[GFN1-xTB (tight binding)] Ga3AlP4 in P-4m2: volume = 22.2 Å³ per atom
[r²SCAN] Os in P6₃/mmc, pressurized to 1.5 GPa: volume = 14.0 Å³ per atom [lab value: Os (P63/mmc) at ambient pressure: volume 13.99 Å³/atom (diffraction)]
[WC] B₂NP in P3m1: computed smallest direct gap = 0.925 eV
[GGA-PBE] ordered Sn₀.₅Ge₀.₅O₂ in Cmmm: mh* (harmonic average over directions) = 1.447 m_0
[GGA-PBE] 2H-SiC: volume = 10.5 Å³ per atom [lab value: volume 10.34 Å³/atom (diffraction)]
[PET-OMat-S (machine-learned potential)] ordered In₀.₅Al₀.₅P₀.₇₅As₀.₂₅ in P3m1: directionally averaged lattice thermal conductivity κL at room temperature = 29.44 W/m-K, κ_lat ⊥ c at room temperature = 33.84 W/m-K, c-axis component of the lattice thermal conductivity tensor at room temperature = 20.64 W/m-K, lattice thermal conductivity (κxx + κyy + κzz)/3 at room temperature with one isotope per element = 29.51 W/m-K
[HSE06@PBE] SrAs2O6 in P-31m: computed smallest direct gap = 5.582 eV
[GGA-PBEsol] hcp Sc in P63/mmc: 300 K lattice-scattering resistivity in the basal plane = 62.52 uOhm cm, phonon contribution to the c-axis resistivity at room temperature = 24.61 uOhm cm, electron-phonon mass enhancement parameter λ = 0.502, conduction-electron mean free path at room temperature = 2.281 nm [lab value: resistivity 70.9 μΩ cm (in the basal plane, 295 K, handbook value), resistivity 26.9 μΩ cm (α, single crystal, along c, 298 K)]
[PET-MAD-S 1.6 (machine-learned potential)] Al4AsSb3 in P-4m2 (remark: without LO-TO splitting): maximum zone-center phonon frequency (no LO-TO splitting) = 349 cm-1
[PET-MAD-S 1.6 (machine-learned potential)] Al₅TaNbTi in P4/mmm: formation enthalpy = -0.35 eV atom⁻¹
[GGA-PBEsol] VAlC₂ in R3̄m: ⟨ρλ⟩ (orientational average) = 12.96 10⁻¹⁶ Ω m², ρλ figure of merit for basal-plane transport = 11.74 10⁻¹⁶ Ω m², (ρλ)_c = 16.34 10⁻¹⁶ Ω m², Poisson's ratio from the Hill-averaged bulk and shear moduli = 0.253, longitudinal sound velocity vl (polycrystalline) = 9.955 km s⁻¹, vt (polycrystal) = 5.721 km s⁻¹
[GGA-PBEsol] B2 AlIr in Pm3̄m, pressurized to 8 GPa: ρ(300 K) = 3.1 uOhm cm
[PET-MAD-S 1.6+D3(BJ) (machine-learned potential)] magnesite (MgCO₃) in R3̄c, (0001) plane strained biaxially by +1%: directionally averaged lattice thermal conductivity κL at room temperature = 16.60 W/m-K, κ_lat ⊥ c at room temperature = 16.52 W/m-K, c-axis component of the lattice thermal conductivity tensor at room temperature = 16.77 W/m-K, lattice thermal conductivity (κxx + κyy + κzz)/3 at room temperature with one isotope per element = 17.06 W/m-K [lab value: unstrained MgCO3 (magnesite, R-3c): thermal conductivity 5.83 W/(m K) (polycrystal, 298 K, average over crystal orientations), thermal conductivity 5.83 W/(m K), thermal conductivity 5.83 W/(m K) (polycrystal, 298 K)]
[vdW-DF-cx] ordered Zr₀.₇₅Ti₀.₂₅N in Pm3̄m: density of states N(E) averaged over approximately EF ± 0.2 eV = 0.388 states/eV per atom
[GGA-PBEsol] zinc-blende GaP in F4̄3m, (001) plane strained biaxially by -0.8%: volume = 19.9 Å³ per atom [lab value: unstrained GaP (F-43m): volume 20.24 Å³/atom (diffraction)]
[EAM (force field)] MoTi in Pm3̄m: polycrystalline shear modulus in the Voigt-Reuss-Hill approximation = 85.55 GPa, Young's modulus (Voigt–Reuss–Hill average) = 221.2 GPa, C11 = 265.4 GPa, C12 = 134.1 GPa, C44 = 102.1 GPa, Poisson's ratio from the Hill-averaged bulk and shear moduli = 0.293
[LDA] Li₂CP₂ in I4/mmm: computed smallest direct gap = 0.805 eV
[PET-OMAD-S (machine-learned potential)] ordered Cs₀.₅K₀.₅Br in P4/mmm: bulk modulus K = 12 GPa
[GGA-PBEsol] 3R-InAgO₂ (remark: doubtful: the gap is so narrow that the bands may be inverted): electron effective mass = 0.31 m_0
[GGA-PBEsol] In₂CuAu in P3̄m1 (remark: without LO-TO splitting): maximum zone-center phonon frequency (no LO-TO splitting) = 209 cm-1
[PET-OMAD-S (machine-learned potential)] L12 Pb₃Na: bulk modulus K = 34 GPa
[LDA] Cr3Si-type AlMo₃, pressurized to 12 GPa: volume = 13.9 Å³ per atom
[GGA-PBEsol] SrMg2Sb2 in P-3m1, +1% biaxial strain in the (0001) plane: volume = 30.1 Å³ per atom [lab value: unstrained SrMg2Sb2 (P-3m1): volume 29.96 Å³/atom (diffraction)]
[revTPSS] half-Heusler PtMgSb in F4̄3m: volume = 20.6 Å³ per atom